First-principles data

formula	space group	system	method	volume [Å³/atom]	measured
AlScIn₂O₆	No. 123	under 10 GPa pressure	PET-OMat-S (machine-learned potential)	11.1	-
titania	No. 152	-	PET-OMAD-S (machine-learned potential)	19.6	TiO2 (P42/mnm): volume = 10.41 Å³/atom (diffraction)
CuGaS₂	No. 156	-	PET-OMAD-S (machine-learned potential)	16.7	CuGaS2 (I-42d): volume = 18.75 Å³/atom (diffraction)
Sn2Ge5Si	P3m1	+1.5% uniaxial strain along [0001]	LDA	24.9	-
OsTaLi₂S₆	No. 146	-	MACE-MPA-0 (machine-learned potential)	18.2	-
NbBiBa₂O₆	No. 123	-	PET-MAD-S 1.6 (machine-learned potential)	15.7	-
SiGe	No. 156	-	r2SCAN	21.3	-
SnNbSr₂O₆	No. 123	under 6 GPa pressure	PBE	13.6	-
Pb2YNbO6	Fm-3m	-	PBE	15.0	-
W₂NbTaS₈	No. 1	(100) biaxial strain, ε = -1%	r2SCAN+D3(BJ)	18.4	-
B2 AlIr	-	-	LDA	13.1	-
MoW	No. 67	-	PBEsol	15.5	-
cubic lanthanum dihydride	-	-	PBEsol	14.6	volume = 15.17 Å³/atom (diffraction)
B₂NP	No. 12	-	r2SCAN+rVV10	12.4	-
Ru₃PtGeSi₃	No. 6	-	PET-OMat-S (machine-learned potential)	14.3	-
Ti₂ZrHfN₄	No. 47	-	PBEsol	10.7	-